Ru3IrGaGe3 (ruthenium iridium gallium germanide) (R3) was studied in r²SCAN, where its volume equals 14.3 Å³/atom. Within r²SCAN, lakargiite (calcium zirconium trioxide) is found to have a volume of 12.9 Å³/atom. Measurements on it find a volume of 12.87 Å³/atom (diffraction). Within r²SCAN+rVV10, ordered AlGe0.75Si0.25SbO6 (Cmm2) is found to have a volume of 9.7 Å³/atom. Within r²SCAN+rVV10, intermetallic Y3Pt5Bi5 (R3m) is found to have a volume of 24.1 Å³/atom. half-Heusler TiPtSn (F-43m) was studied in r²SCAN, where its volume equals 19.8 Å³/atom. Experiment gives it a volume of 19.48 Å³/atom (diffraction). LiNbO3-type LiReO3 was studied in r²SCAN, where its volume equals 10.0 Å³/atom. Within r²SCAN, intermetallic KFe12Sn6 (P-31m) is found to have a volume of 18.1 Å³/atom. Within r²SCAN+U, ZnMo2O4 (zinc molybdenum oxide) (P2) is found to have a volume of 12.4 Å³/atom. Within r²SCAN, AgZn2AlO4 (silver zinc aluminum oxide) (Pmn2_1) is found to have a volume of 12.2 Å³/atom. Sc4Cr5Re2O28 (P1) was studied in r²SCAN+rVV10, where its volume equals 15.9 Å³/atom. Within r²SCAN, La6Pd16Al7 (Fm-3m) is found to have a volume of 18.6 Å³/atom. Within HSEsol, Zn4Ta2O9 (P-3c1) is found to have a volume of 10.7 Å³/atom.